Simulation summary

[DFT-PBE] Ni₂CoSi₆ (P3̄m1), +1.5% biaxial strain in the (0001) plane (remark: doubtful): elastic strain energy = 6.145 meV/atom
[PET-MAD-S 1.6 (machine-learned potential)] Cs₂TeBrF₆ (Fm3̄m): volume per atom = 25.0 Å³ per atom
[WC] h-ScN (P6₃/mmc): theoretical E_g^dir = 1.105 eV [experiment: ScN (rock-salt, Fm-3m): smallest direct gap = 2.1 eV]
[revPBE+D3(BJ)] B1 AlN: bulk modulus B_0 = 270 GPa [experiment: bulk modulus = 221 GPa (rocksalt)]
[r2SCAN+D3(BJ)] As₂AlB₃N₆ (P3m1), at 8 GPa: density of states N(E) averaged over approximately E_F ± 0.4 eV = 0.170 states/eV per atom
[rVV10] B2 ZnAu (Pm3̄m): density of states N(E) averaged over approximately E_F ± 0.2 eV = 0.243 states/eV per atom, average Fermi velocity = 14.81 10⁵ m/s, G_Hill = 16.40 GPa, E_Hill = 46.88 GPa, C11 = 115.6 GPa, C12 = 108.2 GPa [experiment: C11 = 147.4 GPa (single crystal, experiment), C12 = 133.9 GPa (single crystal, experiment)]
[PET-OMat-S (machine-learned potential)] YNi2Si2 (I4/mmm), -0.8% uniaxial strain along [100]: elastic strain energy = 0.525 meV/atom, uniaxial stress (tension positive) = -1.385 GPa
[MACE-MPA-0+D3(BJ) (machine-learned potential)] 2H-WSe₂, -2.4% uniaxial strain along [0001]: elastic strain energy = 3.489 meV/atom, uniaxial stress (tension positive) = -2.383 GPa
[MACE-MPA-0 (machine-learned potential)] Ge2Sb2S5 (Cm): volume per atom = 25.3 Å³ per atom
[DFT (LDA)] L12 Pd₃Ti (Pm3̄m): ν_VRH = 0.297, isotropic aggregate V_P = 5.869 km s⁻¹, isotropic aggregate V_S = 3.153 km s⁻¹, Debye temperature Θ_D from the average sound velocity = 433.7 K
[EAM (force field)] L12 FePd₃: bulk modulus B_0 = 197 GPa [experiment: bulk modulus = 183 GPa (atomically ordered cubic (Cu3Au type), high-pressure powder neutron diffraction)]
[DFT-PBEsol] body-centered cubic V: volume per atom = 12.9 Å³ per atom [experiment: volume = 13.83 Å³/atom (diffraction)]
[DFT-PBEsol] GaW₃N (Pm3̄m), -3.6% uniaxial strain along [001]: volume per atom = 13.3 Å³ per atom
[PBE+D3(BJ)] Zn2STe (P3m1), -1.5% biaxial strain in the (11-20) plane (remark: doubtful: the gap is so narrow that the bands may be inverted): directionally averaged hole effective mass (harmonic mean) = 0.256 m_e
[DFT-PBE] AlGa₃Sc₄N₈ (P4̄): crystallographic density D_x = 4.206 g/cm3, mean NN distance = 2.002 Å, unit-cell edge length a = 4.709 Å, cell parameter along the c axis = 9.399 Å, mean distance d_avg of the 4 nearest atoms from the Sc site = 2.098 Å
[PET-OMat-S (machine-learned potential)] SnSi₇C₈ (P3m1): minimum optical phonon frequency ω_min at the Γ point (imaginary modes negative) = 69.44 cm-1
[DFT-r2SCAN] Ta₅ZrC₆ (P3̄m1), +2% uniaxial strain along [11-20]: average transverse strain = -0.458 %
[DFT-PBEsol] ThNi4Al8 (I4/mmm) (remark: without LO-TO splitting): highest Γ-point phonon frequency = 381 cm-1
[PBE+U] VPdLiO₄ (Imma): net magnetization = 0.00 μB/atom
[DFT-PBEsol] Nb₂CrN₃ (I4/mmm) (remark: not the ground state): net magnetization = 0.46 μB/atom
[DFT (LDA)] SnGe₅Si₂ (R3m), -1.5% biaxial strain in the (0001) plane: density of states N(E) averaged over approximately E_F ± 0.2 eV = 0.063 states/eV per atom, elastic strain energy = 5.531 meV/atom, direction-averaged in-plane stress σ_ip (positive for tension) = -2.627 GPa
[DFT-PBEsol] WTeMo₂O₁₂ (Imm2): volume per atom = 14.0 Å³ per atom
[rev-vdW-DF2] MgO (P4/mmm): volume per atom = 16.1 Å³ per atom [experiment: MgO (Fm-3m): volume = 9.34 Å³/atom (300 K, diffraction)]
[WC] Nb₂LiRbO₆ (R3) (remark: doubtful: it includes the strain energy of another functional's geometry): formation energy = -2.59 eV per atom
[rev-vdW-DF2] PbSb₂S₂Te₂ (R3m): formation energy = -0.10 eV per atom
[PET-MAD-S 1.6 (machine-learned potential)] ZrHf₄CN₄ (R3m): C44 = 176.9 GPa, ν_VRH = 0.235, isotropic aggregate V_P = 5.804 km s⁻¹, isotropic aggregate V_S = 3.418 km s⁻¹, Debye temperature Θ_D from the average sound velocity = 493.6 K
[DFT-r2SCAN] AsSbSeTe₂ (Imm2): theoretical electronic band gap = 0.00 eV
[DFT-PBEsol] VTa₃S₁₀ (P4̄) (remark: doubtful): average electron effective mass = 1.04 m_e
[DFT-r2SCAN] Sn3SiC4 (P-43m): unit-cell edge length a = 4.870 Å, crystallographic density D_x = 6.214 g/cm3, mean NN distance = 2.022 Å
[DFT-PBE] high quartz (SiO₂), -1.2% biaxial strain in the (0001) plane (remark: doubtful: the differences between the cells may be largely numerical noise or rounding): directionally averaged hole effective mass (harmonic mean) = 2.268 m_e
[PBE+D3(BJ)] SnOS (P4̄m2), on the lattice of ZrOS: mean NN distance = 2.223 Å, mean distance d_avg of the 4 nearest atoms from the Sn site = 2.223 Å
[PET-OMAD-S (machine-learned potential)] Pd₇Li (Fm3̄m): G_Hill = 51.11 GPa, E_Hill = 139.5 GPa, C11 = 206.3 GPa, C12 = 153.8 GPa, C44 = 79.62 GPa, ν_VRH = 0.364